{"formula": "Ba3Sr2CaPd3Ag3", "sg": "C2", "case": "-1% biaxial strain in the (100) plane", "xc": "GGA-PBEsol", "mean atomic volume [Å³/atom]": 28.7}
{"formula": "Mg4Ag4Bi3Sb", "sg": "I4mm", "xc": "rMS-RPBEl", "mean atomic volume [Å³/atom]": 23.5}
{"formula": "In7AlSb8", "sg": "Amm2", "case": "-3% uniaxial strain along [010]", "xc": "r2SCAN0", "mean atomic volume [Å³/atom]": 33.1}
{"formula": "ZnHg3Se2Te2", "sg": "Cmm2", "xc": "PET-MAD-S 1.6+D3(BJ) (machine-learned potential)", "mean atomic volume [Å³/atom]": 30.1}
{"formula": "BaTa2O6", "sg": "C2/m", "xc": "HSE", "mean atomic volume [Å³/atom]": 15.7}
{"formula": "NaFeCr2O8", "sg": "C2/m", "xc": "r²SCAN", "mean atomic volume [Å³/atom]": 13.3}
{"formula": "vacancy-ordered double perovskite Rb2TeCl6", "sg": "Fm-3m", "xc": "PET-OMAD-S (machine-learned potential)", "mean atomic volume [Å³/atom]": 29.6, "expt.": "volume = 29.77 Å³/atom (diffraction)"}
{"formula": "H4FeO2Br2", "sg": "C2/m", "xc": "r²SCAN", "mean atomic volume [Å³/atom]": 14.2}
{"formula": "cubic spinel CoFe2O4", "case": "at 1.5 GPa", "xc": "r²SCAN", "mean atomic volume [Å³/atom]": 10.7}
{"formula": "HfSnS2Se2", "sg": "Cm", "xc": "HSE06+D3(BJ)", "mean atomic volume [Å³/atom]": 23.2}
{"formula": "Cd5Se4Te", "sg": "R3m", "case": "-0.5% biaxial strain in the (11-20) plane", "xc": "GGA-PBEsol", "mean atomic volume [Å³/atom]": 29.2}
{"formula": "V4TiC5", "sg": "R-3m", "case": "+1% biaxial strain in the (0001) plane", "xc": "PET-OMAD-S (machine-learned potential)", "mean atomic volume [Å³/atom]": 9.0}
{"formula": "TiNi2Pt", "sg": "P4/mmm", "case": "-3% biaxial strain in the (001) plane", "xc": "GGA-PBEsol", "mean atomic volume [Å³/atom]": 12.1}
{"formula": "Ba2MnNiAs2N", "sg": "P1", "case": "spins 120° spiral", "xc": "r²SCAN", "remark": "doubtful", "mean atomic volume [Å³/atom]": 21.9}
{"formula": "InAl4PSb4", "sg": "I-4", "case": "at 1 GPa", "xc": "r2SCAN+rVV10", "mean atomic volume [Å³/atom]": 27.7}
{"formula": "La3Y3P2As4", "sg": "C2", "case": "+1.5% uniaxial strain along [010]", "xc": "GGA-PBEsol", "mean atomic volume [Å³/atom]": 25.7}
{"formula": "Ca2FeRu3Si2P2", "sg": "Cm", "xc": "r²SCAN", "mean atomic volume [Å³/atom]": 15.9}
{"formula": "NbMo8", "sg": "I4/mmm", "case": "+1% biaxial strain in the (001) plane", "xc": "MACE-MPA-0 (machine-learned potential)", "mean atomic volume [Å³/atom]": 16.2}
{"formula": "W2N3", "sg": "P63/mmc", "case": "at 3 GPa", "xc": "r2SCAN+D3(BJ)", "mean atomic volume [Å³/atom]": 10.8}
{"formula": "MgZnLa2In2", "sg": "Cmme", "xc": "GGA-PBEsol", "remark": "doubtful: it relaxed to a cell whose proportions differ from the given one's by over 8%", "mean atomic volume [Å³/atom]": 26.6}
{"formula": "Zr3S", "sg": "P6322", "xc": "r2SCAN+rVV10", "mean atomic volume [Å³/atom]": 21.6}
{"formula": "C10H10Br6IN2P", "sg": "C2/m", "xc": "rVV10", "mean atomic volume [Å³/atom]": 16.0}
{"formula": "Bi2TeO6", "sg": "Aea2", "case": "-1.5% biaxial strain in the (001) plane", "xc": "SevenNet-l3i5 (machine-learned potential)", "mean atomic volume [Å³/atom]": 13.8}
{"formula": "YAgCuZn", "sg": "F-43m", "xc": "GGA-PBEsol", "mean atomic volume [Å³/atom]": 17.6}
{"formula": "simple cubic Sb", "xc": "DFT-LDA", "mean atomic volume [Å³/atom]": 28.9, "expt.": "volume = 31.55 Å³/atom (diffraction)"}
{"formula": "C6H7N3OS", "sg": "P21/c", "case": "at 3 GPa", "xc": "r2SCAN+D3(BJ)-ATM", "mean atomic volume [Å³/atom]": 8.9, "expt.": "C6H7N3OS (P21/c) at ambient pressure: volume = 10.95 Å³/atom (293 K, diffraction)"}
{"formula": "Nb4V4Ru4Al3Ga", "sg": "P-43m", "xc": "r²SCAN", "mean atomic volume [Å³/atom]": 15.1}
{"formula": "C5H4F2OS2", "sg": "C2/c", "xc": "rVV10", "mean atomic volume [Å³/atom]": 12.6}
{"formula": "AuGaCl4", "sg": "I-4", "xc": "GGA-PBEsol", "mean atomic volume [Å³/atom]": 27.2}
{"formula": "PbHfS3", "sg": "Pnma", "xc": "PET-OMat-S (machine-learned potential)", "mean atomic volume [Å³/atom]": 23.3, "expt.": "volume = 23.40 Å³/atom (diffraction)"}
{"formula": "PdV2AsTe", "sg": "P21/m", "xc": "SG4", "mean atomic volume [Å³/atom]": 17.4}
{"formula": "KRb3Li4Te4", "sg": "Amm2", "xc": "PBEsol+D4", "mean atomic volume [Å³/atom]": 30.1}